At the revPBE level, C16 NiZr<sub>2</sub> shows a longitudinal sound velocity of 4.42 km s⁻¹, a transverse sound velocity of 1.60 km s⁻¹ and a T<sub>Debye</sub> of 198 K. When it is measured, the longitudinal speed of sound is 4.3 km/s (tetragonal CuAl2-type, 300 K, ultrasonic sound velocity), the transverse speed of sound is 1.801 km/s (tetragonal CuAl2-type, 300 K, ultrasonic sound velocity) and the Debye temperature is 216 K (CuAl2 type). According to AM05, pyrochlore KO<sub>6</sub>Os<sub>2</sub> has a longitudinal sound velocity of 6.16 km s⁻¹, a transverse sound velocity of 3.59 km s⁻¹ and a T<sub>Debye</sub> of 486 K. Experiment gives it a Debye temperature of 280 K (β-pyrochlore). At the optB88-vdW level, hexagonal WC in P-6m2 shows a longitudinal sound velocity of 6.98 km s⁻¹, a transverse sound velocity of 4.23 km s⁻¹ and a T<sub>Debye</sub> of 632 K. In experiments on it, the longitudinal speed of sound is 6655 m/s, the transverse speed of sound is 3980 m/s and the Debye temperature is 493 K (calorimetric). At the AM05 level, α-lanthanum sesquisulfide shows a longitudinal sound velocity of 4.88 km s⁻¹, a transverse sound velocity of 2.65 km s⁻¹ and a T<sub>Debye</sub> of 303 K. Experimentally, it has a Debye temperature of 317 K (α). At the AM05 level, B1 rubidium fluoride shows a longitudinal sound velocity of 3.35 km s⁻¹, a transverse sound velocity of 1.91 km s⁻¹ and a T<sub>Debye</sub> of 221 K. Experiment gives it a longitudinal speed of sound of 3.416 km/s (rock salt, 295 K, Hill average of single-crystal constants, ultrasonic pulse), a transverse speed of sound of 1.828 km/s (rock salt, 295 K, Hill average of single-crystal constants, ultrasonic pulse) and a Debye temperature of 216 K (NaCl structure, 298 K, from Debye-Waller factors, X-ray/neutron diffraction or Mossbauer). According to r2SCAN+D4, A15 triniobium aluminide has a longitudinal sound velocity of 5.41 km s⁻¹, a transverse sound velocity of 2.14 km s⁻¹ and a T<sub>Debye</sub> of 268 K. Experiment gives it a longitudinal speed of sound of 5.76 km/s (polycrystal, 300 K) and a Debye temperature of 283 K (A15). According to vdW-DF2, tetragonal FeGa<sub>3</sub> (iron trigallide) in P4<sub>2</sub>/mnm has a longitudinal sound velocity of 4.66 km s⁻¹, a transverse sound velocity of 2.76 km s⁻¹ and a T<sub>Debye</sub> of 347 K. When FeGa3 (P42/mnm) is measured, the Debye temperature is 382 K (single crystal, calorimetric, T^3 term of heat capacity below 3 K). At the rVV10 level, RbOs2O6 in Fd-3m shows a longitudinal sound velocity of 5.78 km s⁻¹, a transverse sound velocity of 3.35 km s⁻¹ and a T<sub>Debye</sub> of 449 K. In the lab, it shows a Debye temperature of 186 K (β-pyrochlore). According to RPBE, V in Im-3m has a longitudinal sound velocity of 6.01 km s⁻¹, a transverse sound velocity of 2.43 km s⁻¹ and a T<sub>Debye</sub> of 337 K. In experiments on it, the longitudinal speed of sound is 6000 m/s (bcc), the transverse speed of sound is 2.78 km/s (polycrystal, 295 K, ultrasonic interferometry) and the Debye temperature is 390 K (bcc, 298 K, calorimetric). According to GGA-PBE, AsCV<sub>2</sub> MAX phase has a longitudinal sound velocity of 7.34 km s⁻¹, a transverse sound velocity of 4.18 km s⁻¹ and a T<sub>Debye</sub> of 601 K. In the lab, it shows a Debye temperature of 444 K (211 MAX phase, calorimetric). According to r2SCAN+D3, beta-GaS in P63/mmc has a longitudinal sound velocity of 4.11 km s⁻¹, a transverse sound velocity of 2.41 km s⁻¹ and a T<sub>Debye</sub> of 258 K. In experiments on it, the Debye temperature is 215 K (hexagonal). At the MS2 level, tetragonal AlGeNd in I4<sub>1</sub>md shows a longitudinal sound velocity of 5.19 km s⁻¹, a transverse sound velocity of 3.14 km s⁻¹ and a T<sub>Debye</sub> of 369 K. According to revPBE+D3, LiAlO2 in P41212 has a longitudinal sound velocity of 7.82 km s⁻¹, a transverse sound velocity of 4.25 km s⁻¹ and a T<sub>Debye</sub> of 643 K. When LiAlO2 (phase not stated) is measured, the Debye temperature is 676 K (calorimetric, low-temperature heat capacity). At the LAK level, marcasite-type FeSe2 in Pnnm shows a longitudinal sound velocity of 4.36 km s⁻¹, a transverse sound velocity of 2.51 km s⁻¹ and a T<sub>Debye</sub> of 295 K. Measurements on it find a Debye temperature of 366 K (calorimetric, low-temperature limit). According to PBE+D3, gamma-CuI in F-43m has a longitudinal sound velocity of 3.34 km s⁻¹, a transverse sound velocity of 1.58 km s⁻¹ and a T<sub>Debye</sub> of 175 K. In experiments on it, the longitudinal speed of sound is 2.797 km/s (zincblende, single crystal, 300 K, Hill average of single-crystal constants, ultrasonic pulse) and the Debye temperature is 181 K (zincblende). According to PBE+D3, L12 Rh<sub>3</sub>Ti has a longitudinal sound velocity of 6.44 km s⁻¹, a transverse sound velocity of 3.66 km s⁻¹ and a T<sub>Debye</sub> of 500 K. Experiment gives Rh3Ti (Pm-3m) a Debye temperature of 526 K (calorimetric).